| compound | symmetry | case | measured | functional | result |
|---|---|---|---|---|---|
| silver gold telluride AgAuTe | Cmcm | - | - | GGA-PBEsol | lattice parameter a 4.403 angstrom; unit-cell edge length b 8.592 angstrom; lattice parameter c 7.787 angstrom; mass density 9.750 g cm⁻³; mean nearest-neighbour (NN) spacing 2.693 angstrom; minimum first-shell distance around Au 2.689 angstrom |
| intermetallic WAg | Pm-3m | - | - | GGA-PBEsol | lattice parameter a 3.175 angstrom; mass density 15.13 g cm⁻³; mean nearest-neighbour (NN) spacing 2.750 angstrom |
| copper germanide Cu5Ge2 | R-3m | (0001)-plane biaxial strain: -3.6% | - | GGA-PBE | lattice parameter a 3.978 angstrom; lattice parameter c 20.72 angstrom; mass density 8.123 g cm⁻³; mean nearest-neighbour (NN) spacing 2.456 angstrom; minimum first-shell distance around Ge 2.442 angstrom; distance from germanium to the furthest atom in its first coordination sphere 2.892 angstrom |
| GeNi3PtSi3 | Pm | - | - | GGA-PBE | lattice parameter a 5.307 angstrom; unit-cell edge length b 3.475 angstrom; lattice parameter c 5.826 angstrom; mass density 8.161 g cm⁻³; mean nearest-neighbour (NN) spacing 2.341 angstrom; β angle of the conventional unit cell 90.34 degrees |
| lithium lanthanum molybdenum oxide LiLaMo2O8 | I-4 | - | - | GGA-PBEsol | lattice parameter a 5.273 angstrom; lattice parameter c 11.31 angstrom; mass density 4.920 g cm⁻³; mean nearest-neighbour (NN) spacing 1.889 angstrom; minimum first-shell distance around O 1.777 angstrom; distance from oxygen to the furthest atom in its first coordination sphere 1.782 angstrom |
| Mo3ReS8 | Pmm2 | +1.5% uniaxial strain along [010] | - | PBE+D3(BJ) | lattice parameter a 3.132 angstrom; unit-cell edge length b 12.22 angstrom; lattice parameter c 5.448 angstrom; mass density 5.817 g cm⁻³; mean nearest-neighbour (NN) spacing 2.394 angstrom; minimum first-shell distance around Mo 2.398 angstrom |
| calcium zirconium nickel germanide CaZrNi4Ge4 | C2/m | (100)-plane biaxial strain: -1% | - | GGA-PBEsol | lattice parameter a 10.68 angstrom; unit-cell edge length b 3.889 angstrom; lattice parameter c 7.788 angstrom; mass density 7.236 g cm⁻³; mean nearest-neighbour (NN) spacing 2.437 angstrom; minimum first-shell distance around Ge 2.286 angstrom |
| ordered In0.5Al0.5P | P3m1 | - | - | GGA-PBEsol | lattice parameter a 3.999 angstrom; lattice parameter c 6.586 angstrom; mass density 3.709 g cm⁻³; mean nearest-neighbour (NN) spacing 2.412 angstrom; minimum first-shell distance around Al 2.366 angstrom; distance from aluminum to the furthest atom in its first coordination sphere 2.418 angstrom |
| scandium ruthenium iridium phosphide Sc3RuIr2P3 | Amm2 | (010)-plane biaxial strain: +2% | - | GGA-PBEsol | lattice parameter a 3.871 angstrom; unit-cell edge length b 10.85 angstrom; lattice parameter c 6.482 angstrom; mass density 8.702 g cm⁻³; mean nearest-neighbour (NN) spacing 2.509 angstrom; minimum first-shell distance around P 2.422 angstrom |
| Lu4Co3Al16 | P4/mmm | - | - | GGA-PBE | lattice parameter a 5.975 angstrom; lattice parameter c 11.05 angstrom |
| Sc | R-3m | (0001)-plane biaxial strain: +2% | unstrained Sc (hexagonal, P63/mmc): density = 2.989 g/cm³ | GGA-PBEsol | lattice parameter a 3.321 angstrom; lattice parameter c 22.86 angstrom; mass density 3.078 g cm⁻³; mean nearest-neighbour (NN) spacing 3.168 angstrom; minimum first-shell distance around Sc 3.154 angstrom; distance from scandium to the furthest atom in its first coordination sphere 3.321 angstrom |
| intermetallic Zr3Mn8Al | Cm | - | - | GGA-PBE | lattice parameter a 8.389 angstrom; unit-cell edge length b 4.894 angstrom; lattice parameter c 8.121 angstrom; β angle of the conventional unit cell 90.10 degrees |
| MoPtNiAl3 | Amm2 | - | - | r²SCAN | lattice parameter a 3.480 angstrom; unit-cell edge length b 3.910 angstrom; lattice parameter c 12.18 angstrom; mass density 8.632 g cm⁻³; mean nearest-neighbour (NN) spacing 2.601 angstrom; minimum first-shell distance around Mo 2.617 angstrom |
| IrCoGeSi | P21 | -0.75% uniaxial strain along [100] | - | GGA-PBE | lattice parameter a 4.603 angstrom; unit-cell edge length b 4.795 angstrom; lattice parameter c 4.806 angstrom; mass density 11.02 g cm⁻³; mean nearest-neighbour (NN) spacing 2.346 angstrom; minimum first-shell distance around Ge 2.376 angstrom |
| GeNi2Pt2Si3 | Pm | (100)-plane biaxial strain: +1% | - | GGA-PBE | lattice parameter a 5.404 angstrom; unit-cell edge length b 3.537 angstrom; lattice parameter c 6.002 angstrom; mass density 9.618 g cm⁻³; mean nearest-neighbour (NN) spacing 2.359 angstrom; minimum first-shell distance around Pt 2.375 angstrom |
| Ca4PSbO | I4mm | - | - | GGA-PBEsol | lattice parameter a 4.526 angstrom; lattice parameter c 15.87 angstrom; mass density 3.361 g cm⁻³; mean nearest-neighbour (NN) spacing 2.566 angstrom; minimum first-shell distance around P 2.866 angstrom; distance from phosphorus to the furthest atom in its first coordination sphere 3.239 angstrom |
| rhenium manganese carbide Re11MnC4 | Amm2 | - | - | GGA-PBE | lattice parameter a 15.13 angstrom; unit-cell edge length b 2.792 angstrom; lattice parameter c 9.247 angstrom |
| 4H-CSi | - | - | a = 3.073, c = 10.115 Å (4H), density = 3.22 g/cm³ (4H, 298 K, from lattice parameters) | GGA-PBEsol | lattice parameter a 3.083 angstrom; lattice parameter c 10.09 angstrom; mass density 3.204 g cm⁻³; mean nearest-neighbour (NN) spacing 1.888 angstrom; minimum first-shell distance around Si 1.887 angstrom; distance from silicon to the furthest atom in its first coordination sphere 1.898 angstrom |
| CuPt-ordered Ga0.5Al0.5As | - | (0001)-plane biaxial strain: -1% | - | GGA-PBE | lattice parameter a 4.019 angstrom; lattice parameter c 19.97 angstrom; mass density 4.396 g cm⁻³; mean nearest-neighbour (NN) spacing 2.469 angstrom; minimum first-shell distance around As 2.465 angstrom; distance from arsenic to the furthest atom in its first coordination sphere 2.489 angstrom |
| barium tin titanium oxide Ba3Sn2TiO9 | P4/mmm | - | - | r²SCAN | lattice parameter a 4.096 angstrom; lattice parameter c 12.25 angstrom; mass density 6.800 g cm⁻³; mean nearest-neighbour (NN) spacing 2.192 angstrom; minimum first-shell distance around Sn 2.048 angstrom; distance from tin to the furthest atom in its first coordination sphere 2.094 angstrom |
| ordered Hf0.5Zr0.5O2 | Pc | - | - | GGA-PBE | lattice parameter a 5.175 angstrom; unit-cell edge length b 5.227 angstrom; lattice parameter c 5.365 angstrom; mass density 7.747 g cm⁻³; mean nearest-neighbour (NN) spacing 2.090 angstrom; β angle of the conventional unit cell 99.66 degrees |
| HgZnS2 | P3m1 | at 3 GPa | - | GGA-PBEsol | lattice parameter a 3.883 angstrom; lattice parameter c 6.522 angstrom; mass density 6.436 g cm⁻³; mean nearest-neighbour (NN) spacing 2.344 angstrom; minimum first-shell distance around S 2.282 angstrom; distance from sulfur to the furthest atom in its first coordination sphere 2.493 angstrom |
| BiBrO4SbY | I4/mmm | (001)-plane biaxial strain: +0.75% | - | GGA-PBEsol | lattice parameter a 5.441 angstrom; lattice parameter c 17.84 angstrom; mass density 7.087 g cm⁻³; mean nearest-neighbour (NN) spacing 2.327 angstrom; minimum first-shell distance around Y 2.362 angstrom; distance from yttrium to the furthest atom in its first coordination sphere 2.362 angstrom |
| potassium strontium cobalt arsenide KSr4Co10As10 | I4/m | - | - | GGA-PBE | lattice parameter a 8.812 angstrom; lattice parameter c 11.98 angstrom |
| Mo | Im-3m | - | a = 3.14 Å (bcc, 293 K), density = 10.2 g/cm³ (bc cubic, 293 K) | GGA-PBEsol | lattice parameter a 3.132 angstrom; mass density 10.37 g cm⁻³; mean nearest-neighbour (NN) spacing 2.713 angstrom |
| lithium cobalt chloride Li2CoCl4 | Cmmm | - | a = 7.139, b = 10.19, c = 3.594 Å (low temperature orthorhombic, 3.5 K, neutron powder diffraction, on the paper's own axes) | GGA-PBE | lattice parameter a 7.313 angstrom; unit-cell edge length b 10.26 angstrom; lattice parameter c 3.632 angstrom; mass density 2.617 g cm⁻³; mean nearest-neighbour (NN) spacing 2.482 angstrom; minimum first-shell distance around Co 2.444 angstrom |
| HfS3Se5Sn3 | Pm | (001)-plane biaxial strain: -2.25% | - | PBE+D3(BJ) | lattice parameter a 6.397 angstrom; unit-cell edge length b 3.654 angstrom; lattice parameter c 12.19 angstrom; mass density 5.978 g cm⁻³; mean nearest-neighbour (NN) spacing 2.604 angstrom; minimum first-shell distance around Se 2.661 angstrom |
| MoSTe | R3m | (0001)-plane biaxial strain: -1.6% | - | r2SCAN+D3(BJ) | lattice parameter a 3.298 angstrom; lattice parameter c 19.85 angstrom; mass density 6.813 g cm⁻³; mean nearest-neighbour (NN) spacing 2.508 angstrom; minimum first-shell distance around Mo 2.411 angstrom; distance from molybdenum to the furthest atom in its first coordination sphere 2.701 angstrom |
| HfTiO4 | I-4m2 | -0.75% biaxial strain in the (001) plane | unstrained HfTiO4 (Pbcn): density = 7.21 g/cm³ | GGA-PBE | lattice parameter a 3.881 angstrom; lattice parameter c 10.25 angstrom; mass density 6.244 g cm⁻³; mean nearest-neighbour (NN) spacing 1.993 angstrom; minimum first-shell distance around O 1.982 angstrom; distance from oxygen to the furthest atom in its first coordination sphere 2.161 angstrom |
| ordered Ga0.5Al0.5P | P3m1 | at 0.5 GPa | - | GGA-PBE | lattice parameter a 3.873 angstrom; lattice parameter c 6.373 angstrom; mass density 3.182 g cm⁻³; mean nearest-neighbour (NN) spacing 2.375 angstrom |
| barium iron niobium oxide Ba2FeNbO6 | Pmm2 | - | - | GGA-PBE | lattice parameter a 4.035 angstrom; unit-cell edge length b 8.476 angstrom; lattice parameter c 4.053 angstrom; mass density 6.223 g cm⁻³; mean nearest-neighbour (NN) spacing 2.150 angstrom |
| AuCu3Sn4 | P2/m | - | - | GGA-PBE | lattice parameter a 5.222 angstrom; unit-cell edge length b 4.276 angstrom; lattice parameter c 7.347 angstrom; mass density 8.729 g cm⁻³; mean nearest-neighbour (NN) spacing 2.664 angstrom; β angle of the conventional unit cell 90.27 degrees |